compound  symmetry  case  method  remark  result  lab value
ScFeCl6  -  sheet  r²SCAN  -  net moment 0.62 μB per atom  -
CuPt-ordered AlInP2(11-20) surface  -  4.0 Å thin film  HSE06@PBE  -  ionization potential 6.17 eV  -
zinc aluminum selenide (ZnAl2Se4)  I-4  -  PBEsol  -  volume 23.5 Å³ per atom  volume = 23.58 Å³/atom (diffraction)
Ta2NbC3  I4/mmm  (001) surface, 13.4 Å film  PBEsol  -  work function 3.81 eV  -
PbCd(11-20) surface  P-6m2  6.8 Å thin film  PBE  doubtful: it includes the strain energy of another functional's geometry  surface energy 0.25 J/m²  -
InScN2  Pmm2  neutral vacant scandium site (Va_Sc) (site 1 of 3), supercell of 24 atoms  WC  doubtful: the moment doesn't fit the electron count, so bands are partly filled on this k-mesh  net spin moment of the cell 2.496 μB; largest spin moment on one atom 0.381 μB  -
MoW(100) surface  Cmmm  7.9 Å thin film  rev-vdW-DF2  -  work function 4.33 eV  -
MoW2Si6(001) surface  C222  6.6 Å thin film  LDA  -  work function 4.51 eV  -
SnSTe  P3m1  two-dimensional structure, 5-layer  r²SCAN  -  computed band gap 0.00 eV  -
Al3Ga2P2As3  Cm  -  PBEsol  -  energy of formation -0.42 eV per atom  -
FeLaSi(100) surface  P4/nmm  8.1 Å thin film  PBE  doubtful  density of states within about 0.2 eV of the Fermi level 1.196 states/eV per atom  -
HgCdSeTe(11-20) surface  R3m  8.9 Å thin film  PBE+D3  doubtful: it includes the strain energy of another functional's geometry  surface energy 0.29 J/m²  -
EuGe2-type CaSi2  P-3m1  (11-20) surface, 7.7 Å film  PBEsol  -  density of states within about 0.2 eV of the Fermi level 0.368 states/eV per atom  -
Ge5SiN8  F-43m  Ga substituting for Ge (4-fold site), 1 in 10  PBE  -  net spin moment of the cell 0.928 μB; largest spin moment on one atom 0.046 μB  -
SbAsO4  P21/m  -  PBE+D3(BJ)  -  lattice constant a 4.751 Å; lattice constant b 7.061 Å; lattice constant c 5.366 Å; density 4.830 g/cm³; mean distance to the nearest neighbour 1.771 Å; β of the conventional cell 95.20 °  a = 4.794, b = 6.925, c = 5.307 Å (on the paper's own axes)
ZnPd  -  (101) slab, thickness ≈ 9 Å  r²SCAN  -  density of states within about 0.2 eV of the Fermi level 0.314 states/eV per atom  -